Mg2SiO4 in Fd-3m, +2% biaxial strain in the (110) plane / r2SCAN meta-GGA (remark: without LO-TO splitting) / highest optical phonon frequency at Γ: 811 1/cm [expt.: unstrained Mg2SiO4 (spinel, Fd-3m): highest zone-centre phonon = 837 cm⁻¹ (powder, micro-Raman)]
A15 V3As in Pm-3n / DFT (PBEsol) (remark: without LO-TO splitting) / highest optical phonon frequency at Γ: 302 1/cm
InLiTe2 in P-3m1, +1.5% [11-20] uniaxial strain / r2SCAN meta-GGA (remark: without LO-TO splitting) / highest optical phonon frequency at Γ: 235 1/cm
GaPt5P in P4/mmm, lattice fixed to that of Pt5SnP / PET-OMat-S (machine-learned potential) (remark: without LO-TO splitting) / highest optical phonon frequency at Γ: 308 1/cm
ZrSi2CGe2 in Imm2 / DFT (PBEsol) (remark: without LO-TO splitting) / highest optical phonon frequency at Γ: 827 1/cm
NbTaAu2Ag4S8 in P-4m2, ε_biax = -2% in the (001) plane / r2SCAN meta-GGA (remark: without LO-TO splitting) / highest optical phonon frequency at Γ: 391 1/cm
NaK2H2F in Cm, ε_biax = -1.2% in the (001) plane / DFT (PBEsol) (remark: without LO-TO splitting) / highest optical phonon frequency at Γ: 887 1/cm
Pb2Sn3Si3 in P3m1, ε_biax = +1% in the (10-10) plane / r2SCAN meta-GGA (remark: doubtful: differences from other cells or methods may come from unequal k-meshes, smearings or other settings; without LO-TO splitting) / highest optical phonon frequency at Γ: 315 1/cm
GaInSb2 in Cm / DFT (PBEsol) (remark: without LO-TO splitting) / highest optical phonon frequency at Γ: 207 1/cm
Mo3WS6Te2 in P3m1, ε_biax = +2.4% in the (0001) plane / r2SCAN+rVV10 (remark: without LO-TO splitting) / highest optical phonon frequency at Γ: 444 1/cm
InAu3Sc4 in R-3m, at p = 3 GPa / HSE06 hybrid DFT (remark: without LO-TO splitting) / highest optical phonon frequency at Γ: 233 1/cm
Ba2CsO6At in R-3 / HISS (remark: without LO-TO splitting) / highest optical phonon frequency at Γ: 698 1/cm